Calculated properties

| Compound | Space group | System | measured | Method | Result |
|---|---|---|---|---|---|
| rhombohedral Mn$_{2}$FeAlO$_{6}$ | R3 | - | - | r2SCAN+U | density 4.91 g/cm³; energy above competing phases 56 meV/atom |
| monoclinic FeInIrS$_{5}$ | C2/m | - | - | r2SCAN+rVV10 | volume 20.0 Å³/atom |
| tetragonal GeSb$_{2}$S$_{7}$ | P-42$_{1}$m | - | - | r2SCAN+rVV10 | magnetic moment 0.00 μB/atom |
| (01-12)-oriented rhombohedral TlH$_{3}$Br$_{4}$ surface | R-3c | - | - | r2SCAN+rVV10 | surface energy 0.18 J/m2 |
| monoclinic InAl$_{4}$N$_{5}$ | Cc | - | - | HSE | magnetic moment 0.00 μB/atom |
| SrCu2(BO3)2 | I-42m | - | - | r2SCAN+U | magnetic moment 0.00 μB/atom |
| tetragonal Ti$_{3}$TaC$_{4}$ | P4/mmm | - | - | r²SCAN | shear modulus 216 GPa; Young's modulus 517 GPa |
| orthorhombic CsCuHfS$_{3}$ | Pnma | - | - | r²SCAN | volume 24.7 Å³/atom |
| Ga2SiS5 | P2 | - | - | r2SCAN+rVV10 | formation energy -0.78 eV/atom |
| orthorhombic MgZnBeS$_{3}$ | Pna2$_{1}$ | - | - | r2SCAN+rVV10 | formation energy -1.25 eV/atom |
| monoclinic BaIn$_{2}$RuO$_{6}$ | C2/m | - | - | r²SCAN | density 5.68 g/cm³; energy above competing phases 115 meV/atom; cohesive energy 4.85 eV/atom |
| hexagonal Hg$_{3}$AsSe$_{4}$Br | P6$_{3}$mc | - | - | r2SCAN+rVV10 | volume 27.4 Å³/atom |
| trigonal ErYSeO$_{6}$ | P312 | - | - | r2SCAN+rVV10 | formation energy -2.46 eV/atom |
| Cr5O9 | C2/c | - | - | r2SCAN+U | bulk modulus 221 GPa |
| (111)-oriented orthorhombic Cr$_{4}$CH$_{2}$ surface | Pbam | - | - | r²SCAN | surface energy 1.81 J/m2 |
| KTi22N22(001) slab | P4/mmm, no. 123 | a different cut | - | r²SCAN | surface energy 0.22 J/m2 |
| Fe2CoPt | P4/mmm | (103) surface | - | r²SCAN | work function 4.60 eV |
| (102)-oriented orthorhombic LuYCo$_{2}$C$_{2}$ surface | Pmmm | - | - | r²SCAN | surface energy 1.92 J/m2 |
| monoclinic CrIrO$_{5}$ | C2 | - | - | r²SCAN | magnetic moment 0.00 μB/atom |
| cubic TiFe$_{2}$Zn | Fm-3m | j: 1.0, double counting: fixed, bands: r2scan, kelvin: 600 | - | r2SCAN+DMFT at 600 K with J = 1 eV and a fixed double counting | magnetic ions' share of the states at the poorer edge of the gap by DMFT, taken as 0 if there is no gap or a wide band sets it 0.00 % |
| orthorhombic Y$_{3}$Cu$_{4}$ | Immm | - | - | MS2 | formation energy -0.21 eV/atom |
| triclinic Cu$_{2}$Ru$_{2}$O$_{5}$ | P1 | - | - | r²SCAN | magnetic moment 0.02 μB/atom |
| tetragonal V$_{4}$O$_{5}$ | I4/m | - | - | r2SCAN+U | density 5.17 g/cm³; energy above competing phases 9 meV/atom |
| hexagonal Ag$_{2}$MnSe$_{3}$S | P6$_{3}$/mmc | - | - | r2SCAN+rVV10 | formation energy -0.17 eV/atom |
| tetradymite-type Sb$_{2}$Te$_{2}$Se | - | - | volume 30.32 Å³/atom (302 K, diffraction) | r2SCAN+rVV10 | volume 31.1 Å³/atom |
| monoclinic Y$_{3}$CuAs$_{2}$O$_{2}$ | P2$_{1}$/m | - | - | r2SCAN+rVV10 | volume 17.9 Å³/atom |
| cubic Sc$_{3}$HfH$_{8}$ | Pm-3m | - | - | r²SCAN | magnetic moment 0.00 μB/atom |
| WNi | P4/nmm | - | - | r²SCAN | volume 13.2 Å³/atom |
| cubic NbBe$_{12}$ | Fm-3c | - | NbBe12 (I4/mmm): density 2.92 g/cm³ (X-ray) | r²SCAN | density 2.90 g/cm³; energy above competing phases 104 meV/atom; cohesive energy 4.06 eV/atom; states at Fermi level 0.27 per eV per atom |
| 3R-NbS$_{2}$ | - | - | density 4.4 g/cm³ (rhombohedral, 298 K) | r2SCAN+rVV10 | density 4.40 g/cm³; energy above competing phases 0 meV/atom |
| monoclinic CuCoF$_{8}$ | C2/c | - | - | r²SCAN | formation energy -1.50 eV/atom |
| (10-12)-oriented hexagonal Nb$_{2}$Mn$_{3}$Al surface | P6$_{3}$/mmc | - | - | r²SCAN | work function 4.01 eV |